First-principles data

ordered Zn0.25Hg0.75Te in Pmn21 | PET-MAD-S 1.6 (machine-learned potential) | mean atomic volume: 33.6 Å3/atom
MnNi4Si6 in I-42m | MACE-MPA-0 (machine-learned potential) | mean atomic volume: 13.5 Å3/atom
In4Rb4Po3Te in Cm | r2SCAN | mean atomic volume: 41.6 Å3/atom
Mn6Nb7 in R-3m | PBEsol | mean atomic volume: 14.3 Å3/atom
NiCoIr2Al3Sc in Cm | PBEsol | mean atomic volume: 13.3 Å3/atom
MoPd2 in R-3m | r2SCAN | mean atomic volume: 15.1 Å3/atom
Sn2Si3C4Ge in Imm2 | SevenNet-0 (machine-learned potential) | mean atomic volume: 14.3 Å3/atom
PdSr3Ba2 in Immm | r2SCAN+rVV10 | mean atomic volume: 49.8 Å3/atom
Al5Ni2La in Immm | r2SCAN | mean atomic volume: 17.0 Å3/atom
Cu4Rh3 in I4/mmm | PBEsol | mean atomic volume: 12.4 Å3/atom
Ag4Y4Se3STe4 in Cm | MACE-MPA-0 (machine-learned potential) | mean atomic volume: 27.4 Å3/atom
WRu3 in I4/mmm | MACE-MPA-0 (machine-learned potential) | mean atomic volume: 14.5 Å3/atom
AuAgRb2Cs2P2 in C2 | PBEsol | mean atomic volume: 31.8 Å3/atom
VAg3Se4 in P-43m | SevenNet-l3i5 (machine-learned potential) | mean atomic volume: 30.8 Å3/atom
Pd2Ag2Ca3Sr in P-4m2 | PBEsol | mean atomic volume: 23.4 Å3/atom
BeO in P63/m | r2SCAN | mean atomic volume: 8.1 Å3/atom [experiment: BeO (P63mc): volume = 6.90 Å³/atom (diffraction)]
RhFeTi4 in P4/mmm | r2SCAN | mean atomic volume: 14.6 Å3/atom
Ni16AuPd3V4 in P-43m | PBEsol | mean atomic volume: 11.5 Å3/atom
Ba4GeBr4 in P-1 | PBEsol | mean atomic volume: 42.1 Å3/atom
Nb2Ta2CN in P3m1 | r2SCAN | mean atomic volume: 13.7 Å3/atom
BeP2 in C2/c | HISS | mean atomic volume: 15.6 Å3/atom
In2AuNi2 in P4/mbm | r2SCAN | mean atomic volume: 16.0 Å3/atom
W2BC2 in Imm2 | r2SCAN | mean atomic volume: 9.4 Å3/atom
Rh5Cr in Cmmm | SevenNet-l3i5 (machine-learned potential) | mean atomic volume: 13.9 Å3/atom
Ni2RhSc4 in R-3m | PBEsol | mean atomic volume: 17.4 Å3/atom
VMg2Br6 in C2/m | rev-vdW-DF2 | mean atomic volume: 26.2 Å3/atom
Rh2CeB2C in I4/mmm | r2SCAN | mean atomic volume: 12.5 Å3/atom [experiment: volume = 12.52 Å³/atom (diffraction)]
Cd3La in P63/mmc | PBEsol | mean atomic volume: 24.9 Å3/atom
Ag3PO3 in R3c | r2SCAN | mean atomic volume: 13.6 Å3/atom
Ni7Nb2 in C2/m | SevenNet-l3i5 (machine-learned potential) | mean atomic volume: 12.2 Å3/atom
Cd3ZnPt4Hf4 in P-1 | PET-OMat-S (machine-learned potential) | mean atomic volume: 18.6 Å3/atom
BaLi2GeO4 in I-42m | rigid-ion Morse (force field) | mean atomic volume: 13.0 Å3/atom